Simulation summary

compound & space group & system & method & remark & result & experimental value \\
\hline
ilmenite sodium metaantimonate & - & - & HSE06@PBE & - & calculated min. direct gap 4.451 eV & band gap 3.6 eV (ilmenite) \\
PdAu4Cu3Sn4 & C2/m & - & DFT-LDA & - & Debye characteristic temperature from elastic data 218.4 K & - \\
CrPdOSe & Cm & - & DFT-LDA & - & magnetic moment 0.0 μB per atom & - \\
Hg3SSeTe & P3m1 & - & revPBE & - & volume 32 Å3/atom & - \\
YScGaN₃ & P3m1 & biaxially strained by +1.5% in the (0001) plane & PBEsol0 & - & calculated VBM–CBM gap 2.6 eV & - \\
TiSSe & - & 2D sheet & GFN1-xTB (tight binding) & - & average in-plane Young's modulus Y_2D 40.89 N/m & - \\
CrFeB₈ & P2/m & - & SCAN & - & calculated VBM–CBM gap 0.0 eV & - \\
ilmenite cadmium metatitanate & R3̄ & - & RPBE & doubtful & CBM effective mass 2.20 m_e & - \\
C15 LuAl₂ & - & - & PET-MAD-S 1.6 (machine-learned potential) & - & formation energy per atom -0.5 eV atom⁻¹ & - \\
ZrTi₂Mo₂N₅ & C2/m & biaxially strained by -1% in the (001) plane & PET-OMat-S (machine-learned potential) & - & volume 10 Å3/atom & - \\
GeCrTe₃ & - & 2D sheet & DFT-LDA & doubtful: the gap is so narrow that the bands may be crossed or inverted & calculated VBM–CBM gap 0.1 eV & - \\
Y₃Sc₂InN₆ & P3m1 & - & PET-OMAD-S (machine-learned potential) & - & G_H 112.7 GPa; E_VRH 278.6 GPa; elastic stiffness coefficient c11 337.5 GPa; elastic stiffness coefficient c12 101.1 GPa; elastic stiffness coefficient c13 91.27 GPa; elastic stiffness coefficient c33 336.7 GPa & - \\
wurtzite magnesium monoxide & P6₃mc & same cell size and shape as ZnO & DFT (PBEsol) & - & G_H 49.01 GPa; E_VRH 130.0 GPa; elastic stiffness coefficient c11 198.9 GPa; elastic stiffness coefficient c12 102.4 GPa; elastic stiffness coefficient c13 86.42 GPa & unstrained MgO (cubic, Fm-3m): Young's modulus 320 GPa; unstrained MgO (periclase, Fm-3m): shear modulus 130.3 GPa (298 K) \\
NaCr₄O₈ & P1 & - & r2SCAN meta-GGA & - & largest single-site spin moment (m_max) 2.580 Bohr magnetons & - \\
PbCaCu₂Se₄ & P4/mmm & - & DFT (PBE) & without LO-TO splitting & ω_max(Γ) 208 cm^-1 & - \\
WMo₂S₆ & - & 2D sheet, in-plane strain: +2.4%, biaxial & TPSS & - & m_h* (harmonic average over directions) 2.142 m_e & - \\
potassium tetrafluoropalladate(II) (K₂PdF₄) & P4/mmm & - & DFT (PBEsol) & - & formation energy per atom -2.2 eV atom⁻¹ & - \\
zirconium titanate (ZrTiO₄) & Cmmm & biaxially strained by +1.2% in the (001) plane & vdW-DF-cx & - & calculated min. direct gap 2.311 eV & unstrained ZrTiO4 (alloy, Pbcn): band gap 3.65 eV (diffuse reflectance at room temperature) \\
Ag2Sn3 & P-3m1 & - & DFT (PBE) & - & volume 25 Å3/atom & - \\
TiVO₄ & Cmmm & biaxially strained by +1% in the (010) plane & DFT (PBEsol) & - & volume 10 Å3/atom & - \\
YIn₂ & P4/nmm & - & SevenNet-0 (machine-learned potential) & - & G_H 7.67 GPa; E_VRH 21.91 GPa; max. Γ phonon freq. (computed cell) 122.8 cm^-1; polycrystalline Poisson's ratio ν (Hill average) 0.429 & - \\
AlAgCu2 & P-3m1 & - & DFT (PBEsol) & - & volume 14 Å3/atom & - \\
InAlSb2 & Cm & +2% uniaxial strain along [001], other dimensions held & DFT (PBEsol) & - & ⟨d_NN⟩ 2.724 angstrom; minimum first-shell coordination distance d_min of Sb 2.661 angstrom; longest Sb–neighbour distance in the first coordination sphere 2.850 angstrom & - \\
SbGa₂PAs₂ & Cm & - & r2SCAN meta-GGA & - & crystallographic density D_x 5.007 g/cc; ⟨d_NN⟩ 2.416 angstrom; a 6.725 angstrom; unit-cell parameter b 12.03 angstrom; cell parameter along the c axis 4.063 angstrom; conventional-cell β 116.8 deg & - \\
PdPtGeSi & Pm & - & DFT (PBE) & - & DOS within ~0.2 eV of E_F 0.265 states/eV per atom & - \\
Zr₃TaAl₂C₂ & P3m1 & uniaxially strained by -0.75% along [0001] & DFT (PBE) & - & volume 17 Å3/atom & - \\
Pb₃SnTe₄ & Cmmm & - & GFN1-xTB (tight binding) & - & G_H 54.16 GPa; E_VRH 137.6 GPa; polycrystalline Poisson's ratio ν (Hill average) 0.271; polycrystalline longitudinal sound velocity 4.373 km/s; transverse acoustic velocity v_T in polycrystalline form 2.452 km/s; Debye characteristic temperature from elastic data 265.0 K & - \\
IrCo₃GeSi₃ & R3 & - & DFT (PBE) & doubtful & G_H 88.22 GPa; E_VRH 232.0 GPa; elastic stiffness coefficient c11 320.7 GPa; elastic stiffness coefficient c12 150.5 GPa; elastic stiffness coefficient c13 144.8 GPa; elastic stiffness coefficient c33 363.0 GPa & - \\
NbCrGe & P6̄2m & - & DFT (PBE) & doubtful: it includes the strain energy of another functional's geometry & formation energy per atom -0.3 eV atom⁻¹ & - \\
HgS & P63mc & - & PBE+D3 & - & calculated VBM–CBM gap 0.0 eV & HgS (P3121): band gap 2.0 eV (red form) \\
Sc₃Co₂Si₃ & Cmcm & under 10 GPa pressure & DFT (PBEsol) & - & volume 14 Å3/atom & - \\
NiSi & Pmmn & +2.4% biaxial strain in the (100) plane, other dimensions held & DFT (PBEsol) & - & ⟨d_NN⟩ 2.391 angstrom; minimum first-shell coordination distance d_min of Si 2.391 angstrom; longest Si–neighbour distance in the first coordination sphere 2.398 angstrom & - \\